1. Ga2Al3N5 (space group R3m), neutral N vacancy (site 5 of 5), 40-atom cell, from the pure elements: DFT (PBEsol) E_f 5.12 eV
2. Ti6Pb2O (space group P-3m1), (10-10) surface, 10.3 Å film: r²SCAN+rVV10 density of states N(E) averaged over approximately EF ± 0.2 eV 1.021 states/eV per atom
3. ordered Ge0.3125Si0.6875 (space group P3m1), neutral silicon vacancy defect (v_Si) (site 7 of 11), 64 atoms/cell: DFT (PBEsol) (remark: doubtful: the cell, or its vacuum, may be too small for this result) calculated occupied-unoccupied gap 0.106 eV
4. ordered HfS0.5Se1.5, arsenic dopant on a sulfur site (As_S) in a sheet, As doping level: 25%: DFT (LDA) (remark: doubtful) work function 6.03 eV
5. Ti2Cr2C3 (titanium chromium carbide) (space group R-3m), (10-11) facet, 10.1-Å-thick slab: DFT (r2SCAN) (remark: doubtful) work function 4.20 eV
6. BaMg intermetallic (space group P4/mmm), (110) facet, 12.2-Å-thick slab: hybrid DFT (HSE06) work function 2.47 eV
7. CaZnSi2O6 clinopyroxene, antimony dopant on a silicon site (Sb_Si), 1 out of 8: DD-r²SCANH (remark: doubtful) calculated widest gap in the density of states around EF 3.415 eV
8. MnGa3 intermetallic (space group P4_2/mnm), (100) facet, 12.3-Å-thick slab: DFT (PBEsol) surface energy 1.67 J/m2
9. Cu2Sn2As3Sb (space group C2): PET-OMat-S (machine-learned potential) incompressibility 55 GPa
10. Li2UN2 (lithium uranium nitride) (space group P-3m1), (11-20) facet, 8.6-Å-thick slab: LDA+SOC (remark: doubtful: it includes the strain energy of another functional's geometry) surface energy 1.51 J/m2
11. SrCuAuSn2 (space group P1): DFT (r2SCAN) V/N 24.0 Å³/atom
12. monoclinic Cu2SiS3: HSEsol calculated minimum direct energy gap 2.409 eV; vs measured: band gap = 2.56 eV (powder)
13. CdClI, two-dimensional crystal: HISS ionisation energy 7.45 eV
14. Zr2NiAsP (space group P6_3/mmc): HSE12 density of states N(E) averaged over approximately EF ± 0.2 eV 0.127 states/eV per atom
15. ordered Cs0.5Rb0.5ZnP (space group P-3m1): DFT (r2SCAN) V/N 27.2 Å³/atom
16. BaIrRhP2 (space group I-4m2), (100) surface, 5.9 Å film: hybrid DFT (HSE06) (remark: doubtful: the cells may differ in a second way, such as a distortion that only some of them made, so their differences needn't come from the stated change) work function 4.14 eV
17. tetragonal GeO2: mTASK calculated widest gap in the density of states around EF 3.544 eV, calculated occupied-unoccupied gap 3.544 eV; vs measured: band gap = 4.68 eV (rutile)
18. Hf4ZrTiS2Se10 (space group P1): rev-vdW-DF2 (remark: doubtful: the gap is so narrow that the bands may be crossed or inverted) calculated E_gap 0.10 eV
19. Y5ZrN6 (yttrium zirconium nitride) (space group C2/m), (010) facet, 15.3-Å-thick slab: DFT (PBEsol) work function 2.21 eV
20. La6MoO12 (lanthanum molybdenum oxide) (space group R-3): SevenNet-l3i5 (machine-learned potential) incompressibility 117 GPa
21. Ti3CoS6 (titanium cobalt sulfide) (space group R-3), neutral sulfur vacancy defect (v_S), 30 atoms/cell: DFT (r2SCAN) density of states N(E) averaged over approximately EF ± 0.4 eV 0.577 states/eV per atom
22. Ga3NP2(010) (space group Imm2), 10.9-Å-thick slab: hybrid DFT (HSE06) calculated E_gap 1.16 eV
23. MgGa intermetallic (space group Cmcm): optB86b-vdW density of states N(E) averaged over approximately EF ± 0.2 eV 0.310 states/eV per atom, average Fermi velocity 9.572 10⁵ m/s
24. Ti2Te3 (space group C2/m), (100) surface, 12.0 Å film: hybrid DFT (HSE06) (remark: doubtful: it includes the strain energy of another functional's geometry) surface energy 0.05 J/m2
25. CaAu3Zn3 intermetallic (space group P6_3/m): HSEsol calculated E_gap 0.00 eV
26. Fe3Ir intermetallic (space group Fm-3m), manganese dopant on an iron site (Mn_Fe) (next to 8 Fe), 1 out of 24: DFT (r2SCAN) density of states N(E) averaged over approximately EF ± 0.4 eV 0.479 states/eV per atom, electron spin polarization in an energy window around EF -32.33 %, net spin magnetic moment per cell 77.4 Bohr magnetons, maximum local spin moment 3.634 Bohr magnetons
27. ordered BaSrHf0.5Ti0.5S4 (space group Amm2): DFT (r2SCAN) V/N 25.6 Å³/atom
28. vacancy-ordered double perovskite Rb2SnCl6 (space group Fm-3m): hybrid DFT (HSE06) E_f -1.58 eV per atom; vs measured: formation enthalpy = -1529 kJ/mol (single crystal, 298 K)
29. Ca2Ag intermetallic (space group Pnma), (110) facet, 5.3-Å-thick slab: DFT (PBEsol) (remark: doubtful) density of states N(E) averaged over approximately EF ± 0.2 eV 0.746 states/eV per atom
30. AuAlSe2 (gold aluminum selenide) (space group I-42d): SCAN CBM effective mass 0.08 m_0
31. monoclinic AlNbO4 (space group C2/m), hafnium dopant on an aluminum site (Hf_Al), Hf doping level: 25%: r²SCAN+rVV10 (remark: doubtful: the result may have an error that comes from the set-up or the analysis) maximum local spin moment 0.348 Bohr magnetons
32. Sb2SeTe2 (space group C2/m), two-dimensional crystal, 2-layer slab: rev-vdW-DF2 ionisation energy 5.04 eV